PBE0@PBE run on CdHgSb2S4Cl2 in Pmn21, orthorhombic finished: computed bandgap energy = 2.96 eV
PBEsol run on Cu4S3O, 2D form finished: computed bandgap energy = 0.00 eV
optB88-vdW run on BiInS3 in P21/m, (010) surface, 7.7 Å film finished: computed bandgap energy = 1.75 eV [lab value: BiInS3 (Pnma): band gap 1.3 eV (film, 500 nm, optical absorption)]
PBE run on InAl2GaO6 in Cm, monoclinic finished: effective mass of electrons = 0.29 mₑ
PBEsol run on Pb5S3Se2 in C2/m, neutral Pb vacancy (site 2 of 3), 30-atom cell, from the pure elements finished: E_form = 2.21 eV
r2SCAN run on Ca2Pb3Sn2Sb in P-4m2, tetragonal (remark: doubtful: it includes the strain energy of another functional's geometry) finished: formation energy = -0.37 eV per atom
PBEsol run on (010)-oriented AuGaO3 surface in Cc, monoclinic, 18.8 Å film finished: ionisation energy = 6.32 eV
r²SCAN+rVV10 run on (110)-oriented Li2AgSn surface in F-43m, cubic, 9.3 Å film (remark: doubtful: it includes the strain energy of another functional's geometry) finished: surface energy σ = 0.89 J/m^2
PET-OMat-S (machine-learned potential) run on Fe4Ni in C2/m finished: mean atomic volume = 11.5 Å3/atom
rev-vdW-DF2 run on orthorhombic germanium selenide, 2D form, 2 layers finished: cleaving energy = 0.50 J/m^2
r2SCAN run on LuVS4 in I41/amd, tetragonal finished: formation energy = -1.37 eV per atom
RPBE run on LaH2F in P6/mmm, hexagonal, neutral vacancy on the lanthanum sublattice (VLa), 32-atom cell, from the pure elements (remark: doubtful: it includes the strain energy of another functional's geometry) finished: E_form = 10.85 eV
r2SCAN run on platinum in Fm-3m, cubic (remark: doubtful) finished: mean density of states in a window of roughly ±0.4 eV centred on EF = 1.475 states/eV per atom
PBE run on LaB4C2 in Amm2, orthorhombic finished: mean density of states in a window of roughly ±0.4 eV centred on EF = 0.199 states/eV per atom
rev-vdW-DF2 run on Ti5NbN6 in C2/m, (100) surface, 19.1 Å film finished: workfunction = 3.40 eV
PBEsol run on In4AlGaAs6 in Cm, monoclinic finished: excess enthalpy over a mechanical mixture of Imm2 In2GaAs3 and Imm2 In2AlAs3 = 0.663 meV atom⁻¹
r²SCAN+rVV10 run on antimony selenide in Pnma, orthorhombic, 2D form, 2 layers finished: EA = 4.23 eV [lab value: Sb2Se3 (Pnma): electron affinity 4.15 eV]
PBEsol run on ordered SnSe1.5S0.5, substitutional aluminum impurity at the tin site (AlSn) (next to 6 Se) in a sheet, 1 in 12 finished: highest spin magnetic moment among all atomic sites = 0.058 μ_B
SevenNet-l3i5 (machine-learned potential) run on WCu in Cmme, orthorhombic finished: mean atomic volume = 14.1 Å3/atom
PBEsol run on (100)-oriented PbSnOF2 surface in Pmmn, orthorhombic, 8.0 Å film finished: computed smallest valence-to-conduction band gap at the same k-point = 2.622 eV
RPBE+D3 run on (100)-oriented lithium tetraselenophosphate surface in I-42m, tetragonal, 6.0 Å film finished: computed bandgap energy = 1.97 eV
PBE run on (100)-oriented Al4N3F3 surface in C2, monoclinic, 8.2 Å film finished: surface energy σ = 0.86 J/m^2
PBEsol run on NaSnSb in P63mc, (10-10) surface, 3.7 Å film finished: computed smallest valence-to-conduction band gap at the same k-point = 0.734 eV
HSE06@PBE run on InGa2Al3Sb6 in C2, monoclinic finished: computed bandgap energy = 0.97 eV
LDA run on ordered Ta0.5Nb0.5Te4 in P422, tetragonal finished: bulk modulus K = 46 GPa
PBEsol run on HfZr2TiO8 in I-42m finished: relative permittivity εr (electronic contribution, averaged over directions) = 5.681, static refractive index n(0) averaged over directions = 2.384, Δn (ne − no) = -0.148
PET-OMAD-S (machine-learned potential) run on langasite-type Ba3Zn3P2TeO14, substitutional arsenic impurity at the phosphorus site (AsP), 1 in 4 finished: substitution energy E_sub = 4.47 eV
HSE06@PBE run on ordered Ge0.5Si2.5N4 in Pm, monoclinic finished: computed widest gap in the density of states around EF = 5.634 eV, computed E_LUMO − E_HOMO = 5.634 eV
r²SCAN+rVV10 run on PtNiGeSi in P21/m, monoclinic finished: mean atomic volume = 14.1 Å3/atom
rSCAN run on (100)-oriented SnSi2C3 surface in Imm2, orthorhombic, 9.7 Å film finished: EA = 4.85 eV
WC run on aluminum, (0001) thin film, about 12 Å thick (remark: doubtful) finished: mean density of states in a window of roughly ±0.2 eV centred on EF = 0.438 states/eV per atom
r²SCAN+D3(BJ) run on HfTiSe4 in P-3m1, neutral Hf vacancy, 24-atom cell finished: average outward movement of the atoms coordinating the defect site = -0.002 Å, largest displacement of a host atom = 0.033 Å